First-principles data

MS2 run on ordered Si₀.₅Ge₀.₅ (space group Pmna) finished: calculated lowest direct band-gap energy E_dir = 0.893 eV
r2SCAN meta-GGA run on lead tin titanium oxide (Pb₂SnTiO₆) (space group Pmm2) finished: E_form = -2.05 eV atom⁻¹
GFN1-xTB (tight binding) run on zinc-blende boron phosphide, -1.5% biaxial strain in the (001) plane finished: calculated lowest direct band-gap energy E_dir = 3.072 eV [experiment: BP (F-43m): smallest direct gap = 4.25 eV (film, photo- and electroreflectance)]
HSE06@PBE run on ZrMo2O8 (space group C2/c), -1.5% biaxial strain in the (010) plane finished: calculated lowest direct band-gap energy E_dir = 4.790 eV
DFT (PBE) run on GeSi₂N₄ (space group Pm), -1.5% biaxial strain in the (010) plane finished: longest Ge–neighbour distance in the first coordination sphere = 1.846 Å, out-of-plane strain normal to (010) = 0.662 %
DFT (PBEsol) run on ordered CeCd₀.₅Hg₀.₅O₃ (space group R32), +2.4% biaxial strain in the (11-20) plane finished: calculated lowest direct band-gap energy E_dir = 1.967 eV
RPBE run on BaTl2 (space group P63/mmc) finished: E_form = -0.42 eV atom⁻¹
PBE+D3(BJ) run on P₂Te₃ (space group Pnma), -3% biaxial strain in the (100) plane, other dimensions held finished: average nearest-neighbor distance ⟨dNN⟩ = 2.556 Å, minimum first-shell distance around Te = 2.533 Å, longest Te–neighbour distance in the first coordination sphere = 2.966 Å